Calculated properties

Task: estimate the r²SCAN result for V2PdCu (P4/mmm).
Answer: intrinsic resistivity at 300 K 28.0 micro-ohm cm

Q: What does MACE-MPA-0 (machine-learned potential) give for tetragonal Rb2MoI4Br2 (I4/mmm) (remark: doubtful: it relaxed to a cell whose proportions differ from the given one's by over 8%)?
A: The formation enthalpy is -1.05 eV atom⁻¹.

Q: What does mTASK give for monoclinic rubidium cadmium tin telluride Rb2Cd2SnTe4 (C2/m) (remark: doubtful)?
A: The orientationally averaged effective hole mass (harmonic average) is 0.779 m_e.

Q: What does MACE-MPA-0 (machine-learned potential) give for hexagonal zirconium ruthenium silicide ZrRu6Si4 (P-6m2)?
A: The mean atomic volume is 14.3 Å³ per atom.

Task: estimate the r²SCAN result for BaIn3Bi (Fmm2).
Answer: density of electronic states g(E) within roughly 0.4 eV on either side of the Fermi level 0.412 states/eV per atom

Task: estimate the r2SCAN-L result for cubic intermetallic HfAgCu4 (F-43m).
Answer: mean atomic volume 14.0 Å³ per atom

Q: What does HLE17 give for tetragonal zirconium germanate (I41/amd)?
A: The effective mass of electrons is 1.10 m_e.

Q: What does PET-MAD-S 1.6 (machine-learned potential) give for InGa5As6 (R3)?
A: The stiffness matrix element C44 is 30.60 GPa, the ν (Hill average) is 0.247, the calculated Vickers hardness (empirical relation) is 5.647 GPa, the longitudinal sound velocity v_l (polycrystalline) is 4.572 km/s, the transverse sound velocity v_t of the polycrystalline aggregate is 2.651 km/s and the Debye temperature from elastic wave velocities is 304.8 K.

Task: estimate the HSE06 result for LuTaS4 (C2/c).
Answer: lowest Γ-point phonon frequency excluding acoustic modes (imaginary reported as negative) 69.63 cm-1

Q: What does HSE06 give for cubic iron monosilicide (Pm-3m) (P = 3 GPa) (remark: doubtful: the average over energy may be far from the value at the Fermi level itself, and can even change the other way)?
A: The density of electronic states g(E) within roughly 0.2 eV on either side of the Fermi level is 0.041 states/eV per atom.

Q: What does PBEsol give for rhombohedral indium aluminum phosphide In5Al2P7 (R3m) (remark: doubtful)?
A: The ε_s is 12.9.

Q: What does PBEsol give for tetragonal intermetallic NbRhNi2 (P4/mmm)?
A: The incompressibility is 248 GPa.

Q: What does HSE06 give for WZ aluminum arsenide (-1.2% strain applied along the [0001] axis)?
A: The theoretical smallest direct gap is 2.454 eV.
Measurements on unstrained AlAs (F-43m) find a smallest direct gap of 3.01 eV (300 K).

Task: estimate the PBEsol result for tetragonal hafnium thorium chloride HfThCl8 (I-4m2).
Answer: orientationally averaged effective hole mass (harmonic average) 1.050 m_e, polycrystalline shear modulus in the Voigt-Reuss-Hill approximation 22.52 GPa, Young's modulus (Voigt–Reuss–Hill average) 57.38 GPa, maximum zone-centre phonon frequency ω_max of the modelled cell 344.6 cm-1, ν (Hill average) 0.274 and longitudinal sound velocity v_l (polycrystalline) 3.912 km/s

Task: estimate the r²SCAN result for rhombohedral nickel silver oxide Ni3Ag3O4 (R-3m).
Answer: formation enthalpy -0.20 eV atom⁻¹

Q: What does PET-OMAD-S (machine-learned potential) give for SnPbGe3Si3 (Pm) (+2% biaxial strain in the (001) plane)?
A: The lowest Γ-point phonon frequency excluding acoustic modes (imaginary reported as negative) is 42.62 cm-1.

Q: What does BEEF-vdW give for rhombohedral titanium aluminum nitride Ti2AlN (R3m) (remark: doubtful: it includes the strain energy of another functional's geometry)?
A: The relative energy E_rel (reference: P63/mmc structure) is 24.42 meV atom⁻¹.

Task: estimate the LAK result for cubic aluminum (Fm-3m) (-1.2% strain applied along the [111] axis).
Answer: density of electronic states g(E) within roughly 0.2 eV on either side of the Fermi level 0.336 states/eV per atom, ⟨v_F⟩ 15.59 10⁵ m/s, direction-averaged ω_p 12.32 eV, Drude plasma frequency for light polarized in the basal plane 12.42 eV, intraband plasma frequency ω_p (E ∥ c) 12.12 eV and ⟨ρλ⟩ (orientational average) 5.514 10⁻¹⁶ Ω m²
As measured, unstrained Al (Fm-3m) has a plasma energy of 14.9 eV, a plasma energy of 14.8 eV and a product of resistivity and mean free path of 7.6 10⁻¹⁶ Ω m² (single crystal, by Fuchs' model, residual resistivity against thickness).

Q: What does rVV10 give for tetragonal BeMgGe2As4 (I-42m)?
A: The formation enthalpy is -0.17 eV atom⁻¹.

Task: estimate the HSE06 result for tetragonal potassium indium bromide K3In2Br5 (I4/mmm).
Answer: theoretical smallest direct gap 2.517 eV

Q: What does WC give for hexagonal Sc2AsTe (P63/mmc) (-1% isotropic strain within the (0001) plane)?
A: The density of electronic states g(E) within roughly 0.2 eV on either side of the Fermi level is 0.534 states/eV per atom.

Task: estimate the PET-OMat-S (machine-learned potential) result for tetragonal intermetallic Ta2W2Al (I4/mmm).
Answer: incompressibility 211 GPa

Task: estimate the r²SCAN result for rhombohedral Zn2CdTeO6 (R3) (remark: doubtful).
Answer: orientationally averaged effective hole mass (harmonic average) 1.969 m_e

Task: estimate the PBEsol result for LuNbO4 (P21/c).
Answer: polycrystalline shear modulus in the Voigt-Reuss-Hill approximation 89.41 GPa, Young's modulus (Voigt–Reuss–Hill average) 231.7 GPa, ν (Hill average) 0.296, longitudinal sound velocity v_l (polycrystalline) 6.510 km/s and transverse sound velocity v_t of the polycrystalline aggregate 3.506 km/s

Task: estimate the G0W0+BSE result for LiScO2 (I41/amd) (on the lattice of LiAlO2).
Answer: E_B of the lowest-lying direct exciton 0.515 eV, lowest bright exciton energy 5.427 eV and refractive index n at 589 nm with electron-hole interaction 2.026

Task: estimate the AK13 result for Sr2Au2MgO2Se2 (I4/mmm).
Answer: orientationally averaged effective hole mass (harmonic average) 0.686 m_e

Q: What does r2SCAN+D3(BJ) give for Zn2SeCl2 (P-3m1) (on the lattice of Zn2SCl2)?
A: The lowest Γ-point phonon frequency excluding acoustic modes (imaginary reported as negative) is 82.07 cm-1.

Task: estimate the PBEsol result for orthorhombic tungsten vanadium tantalum carbide WV2TaC4 (Pmm2).
Answer: formation enthalpy -0.39 eV atom⁻¹

Task: estimate the PBEsol result for Ag2IrNiCu2Al2 (P-4m2).
Answer: incompressibility 167 GPa

Task: estimate the HSE12s result for chalcopyrite copper gallium sulfide.
Answer: theoretical E_gap 2.47 eV
When it is measured, the band gap is 2.5 eV (10 K, free-exciton photoluminescence).

Q: What does PET-OMat-S (machine-learned potential) give for trigonal Cd3STe2 (P3m1)?
A: The formation enthalpy is -0.48 eV atom⁻¹.

Q: What does M06 give for tetragonal lead zinc selenide PbZnSe2 (I-42d)?
A: The theoretical E_gap is 2.03 eV.